Computed values

compound	symmetry	system	method	result	observed
V5Ge3 (0001) surface	No. 193	-	r2SCAN	work function Φ 3.7 eV	-
MgHf2N3 (203) surface	No. 62	-	r2SCAN	work function Φ 2.1 eV	-
Nb3SeS3	No. 176	-	r2SCAN+rVV10	mean atomic volume 20 Å³/atom	-
HfPd	Cmcm	-	r2SCAN	width of the hyperbolic energy window 0.00 eV; chroma C* 8; CIELAB L* 78; color coordinate a* -1; CIELAB b* 8; minimum principal-axis plasma energy ħω_p,min 3.45 eV	-
ordered BeSiAs0.5P1.5	No. 5	-	r2SCAN	attenuation length at a wavelength of 30.4 nm from time-dependent DFT 184.3 nm; attenuation length at a wavelength of 58.4 nm from time-dependent DFT 38.1 nm; reflectivity at 30.4 nm (TDDFT) 0.22 %; reflectivity at 58.4 nm (TDDFT) 10.6 %	-
Fe3GaGe2	No. 191	-	r2SCAN	total magnetic moment per atom 0.0 μB per atom	-
Nd3Rh3Si	No. 12	-	r2SCAN	B_0 83 GPa	-
MnCr2S4 (manganese thiochromite)	No. 12	-	HSE06	calculated direct gap E_g^dir 1.94 eV	-
BaMg2V2O8	I41/acd	-	r2SCAN+U	formation enthalpy -2.9 eV/atom	-
In2ZrSe3	No. 11	-	r2SCAN+rVV10	crystal density 5.69 g cm⁻³; signed distance to the hull of all other phases (positive above) 39 meV atom⁻¹; cohesive energy 4.19 eV/atom	-
Cu2MgSnTe4	No. 121	-	HSE06	calculated direct gap E_g^dir 0.89 eV; calculated band gap including spin-orbit coupling 0.67 eV	-
Ti2Mo2C3	No. 12	-	PBEsol	formation enthalpy -0.6 eV/atom	-
TlNbO4	No. 15	temperature: 300	r2SCAN	κ_L along the highest-κ direction at room temperature (r2SCAN, BTE) 3.01 W m-1 K-1; average lattice thermal conductivity κ_L at room temperature without isotope scattering (Boltzmann transport equation, r2SCAN) 2.33 W m-1 K-1; proportion of heat-carrying phonon scattering due to four-phonon interactions in an r2SCAN BTE calculation at room temperature 15.9 %; phonon mean free path at which the normalized cumulative κ_L reaches 0.5 (BTE with r2SCAN, T = 300 K) 3.1 nm; κ_L along a at room temperature (BTE, r2SCAN) 2.74 W m-1 K-1; phonon thermal conductivity along b at room temperature from r²SCAN Boltzmann transport calculations 1.27 W m-1 K-1	-
YTa3O9	No. 11	temperature: 300	HSE06	largest eigenvalue of the κ_l tensor at room temperature (HSE06 + BTE) 7.43 W m-1 K-1; average isotopically pure lattice thermal conductivity at room temperature (BTE, HSE06) 5.26 W m-1 K-1; τ_4ph⁻¹/τ_tot⁻¹ for heat-carrying phonons at room temperature (HSE06, Boltzmann equation) 5.6 %; phonon mean-free-path at a normalised accumulated thermal conductivity of 0.5 at room temperature (Peierls–Boltzmann equation, HSE06) 18.3 nm; κ_L along a at room temperature (HSE06, BTE) 4.11 W m-1 K-1; HSE06-BTE κ_l ∥ b at room temperature 7.43 W m-1 K-1	-
Na3BaGe3	No. 12	-	r2SCAN	formation enthalpy -0.3 eV/atom	-
MgMnSiO4 (magnesium manganese silicate)	No. 62	-	r2SCAN+rVV10	maximum local moment m_max 4.18 Bohr magnetons; volume magnetization μ_0M 0.00 T; magnetic energy difference ΔE = E_other − E_FM (lowest-energy other order) -25 meV per magnetic atom	-
ordered Cu2Te2.5Se0.5	No. 59	-	r2SCAN	Drude plasma frequency calculated with r2SCAN 3.16 eV; r2SCAN resistivity of a square wire of width 8 nm at room temperature 66.7 μΩ cm; phonon contribution to the electrical resistivity at 77 K (Ziman formula) 17.50 μΩ cm; Drude mean free time of electrons at room temperature from the r2SCAN functional 6.2 fs; temperature coefficient of the phonon-limited resistivity at room temperature in r2SCAN 0.342 % per K; resistivity anisotropy ρ_max/ρ_min (r2SCAN) 2.30	-
Zr3GeO8	No. 215	-	r2SCAN	mean atomic volume 11 Å³/atom	Zr3GeO8 (I-42m): volume = 10.91 Å³/atom (diffraction)
GaGeSbO6	No. 102	-	r2SCAN+U	rigidity modulus 124 GPa; E-modulus 315 GPa	-
Cd2ZnS3 (010) surface	No. 9	-	r2SCAN+rVV10	surface energy γ 0.6 J/m^2	-
MgSiO3 (magnesium metasilicate)	No. 221	-	r2SCAN	mean atomic volume 9 Å³/atom	MgSiO3 (Pbca): volume = 10.42 Å³/atom (diffraction)
Hf2TaGe2	P4/mbm	(111) surface	r2SCAN	work function Φ 4.3 eV	-
chalcopyrite ZnGeP2	I-42d	-	AMSET without the carriers' screening of phonons (r2SCAN's bands fitted to HSE06's, with spin-orbit coupling)	hole mobility at 600 K (AMSET) 123 cm²/(V s); Seebeck coefficient calculated with AMSET at 600 K and a hole concentration of 10¹⁹ cm⁻³ 415 μV/K; AMSET-calculated p-type mobility at 600 K along the axis with the second-highest mobility 119 cm²/(V s); 1/τ_POP (holes, pure crystal, 600 K) 27.4 per ps; polar optical phonon (POP) fraction of intrinsic hole scattering at 600 K 85 %; hole conductivity σ_p from AMSET (10¹⁹ holes/cm³, 600 K) 113 S/cm	-
Zn3MnFe8O16	No. 115	-	HSE06, on the structure from r2SCAN+U	optical permittivity ε_opt 4.90	-